Computed values

## CdP2O6N2H6 [P21]
r2SCAN+D4 results
volume: 9.6 Å³ per atom

## Sb8O9 [C2], nonmagnetic calculation
r2SCAN+rVV10 results
volume: 19.5 Å³ per atom

## Sc2HfO5 [Cmcm]
r²SCAN results
volume: 13.4 Å³ per atom

## Ba3Sc2Te2O12 [P-4m2]
r²SCAN results
volume: 14.0 Å³ per atom

## Zr7Sn16TcO47F [Cm]
r²SCAN results
volume: 12.2 Å³ per atom

## Sr7Y5Os4O24 [P1]
r²SCAN results
volume: 13.6 Å³ per atom

## RuSeS [P213]
r²SCAN results
volume: 16.3 Å³ per atom

## PdPtGa2 [Fm-3m]
r²SCAN results
volume: 14.7 Å³ per atom

## PtAs2 [Pa-3]
r²SCAN results
volume: 18.1 Å³ per atom
experiment: volume = 17.70 Å³/atom (diffraction)

## AgMg2ScTe4 [I-42m]
r²SCAN results
volume: 34.0 Å³ per atom

## Ti4Cd3ZnB7 [P-3m1]
r²SCAN results
volume: 11.9 Å³ per atom

## CsAsF6 [R-3m]
r²SCAN results
volume: 17.5 Å³ per atom

## La2Zn2SbAsO2 [R3m]
HSE06 results
volume: 20.8 Å³ per atom

## Mg2PtSi [P63/mmc]
r²SCAN results
volume: 16.9 Å³ per atom
experiment: volume = 16.73 Å³/atom (diffraction)

## Tl2CaSe2 [P-3m1]
rev-vdW-DF2 results
volume: 30.6 Å³ per atom

## Fe8Al2Si [C2/m]
r²SCAN results
volume: 12.0 Å³ per atom